When hexagonal SrRbCO3F in No. 187 (+2% (10-10) biaxial strain, out-of-plane dimension fixed) is calculated with DFT (LDA), the E_strained − E_unstrained is 4.580 meV atom⁻¹ and the mean biaxial stress (tension positive) is 2.463 GPa.
We ran DFT-PBEsol on tetragonal SnAg2CuTe4 in No. 121 and found that its frequency of the lowest Γ-point optical mode (negative values denote imaginary frequencies) is 43.30 1/cm.
We ran HLE17 on monoclinic tellurium disulfide (TeS2) in No. 5 (P = 3 GPa) and found that its calculated minimum direct band gap is 1.406 eV.
We ran PET-OMat-S (machine-learned potential) on HfNbPd in P4/nmm and found that its K0 is 134 GPa.
When beta-hafnium molybdate is calculated with B3PW91, the calculated minimum direct band gap is 4.747 eV.
When monoclinic Zn2Ge2P3Sb in No. 5 (uniaxial strain ∥ [010]: -1.2%) is calculated with DFT-HSE06, the calculated minimum direct band gap is 1.427 eV, the E_strained − E_unstrained is 0.831 meV atom⁻¹ and the axial stress under uniaxial loading (tensile positive) is -1.004 GPa.
When orthorhombic AlW3Ti4 in No. 47 is calculated with MACE-MPA-0 (machine-learned potential), the K0 is 149 GPa.
We ran HLE17 on rhombohedral RuLaBa2O6 in No. 148 ((0001) biaxial strain, ε = +1.5%) (remark: not the ground state) and found that its magnetic moment per atom is 0.30 μB/atom.
When Zn3TeS2 in I212121 (+2% biaxial strain in the (001) plane) is calculated with DFT-r2SCAN, the frequency of the lowest Γ-point optical mode (negative values denote imaginary frequencies) is 53.83 1/cm, the orientationally averaged electronic relative permittivity εr,∞ is 8.423 and the directionally averaged long-wavelength refractive index is 2.902.
When orthorhombic Ni5Zr in No. 65 is calculated with r²SCAN+SOC, the electronic density of states near the Fermi level (within about 0.2 eV) is 0.987 states/eV per atom.
When β-GaCo (uniaxial strain ∥ [001]: +1%) is calculated with DFT-HSE06, the cell volume per atom is 11.5 Å3/atom. As measured, unstrained GaCo (Pm-3m) has a volume of 11.98 Å³/atom (diffraction).
We ran DFT-r2SCAN on Pb2SeTe in R-3m (+1.5% biaxial strain in the (0001) plane) and found that its E_strained − E_unstrained is 2.978 meV atom⁻¹ and its mean biaxial stress (tension positive) is 0.979 GPa.
When cubic YK2O6I in No. 225 is calculated with DD-r²SCANH+SOC, the calculated minimum direct band gap is 5.898 eV.
We ran SevenNet-0+D3(BJ) (machine-learned potential) on rhombohedral PbCd4S3Te2 in No. 160 (at the lattice parameters of Cd4HgS3Te2) (remark: without LO-TO splitting) and found that its maximum zone-center phonon frequency (no LO-TO splitting) is 298 1/cm.
We ran DFT-PBEsol on Mg3ZnO4 in Cmmm (at 8 GPa) and found that its cell volume per atom is 9.0 Å3/atom.
When MnNb2O6 in C2/m is calculated with PBEsol+U, the magnetic moment per atom is 0.56 μB/atom.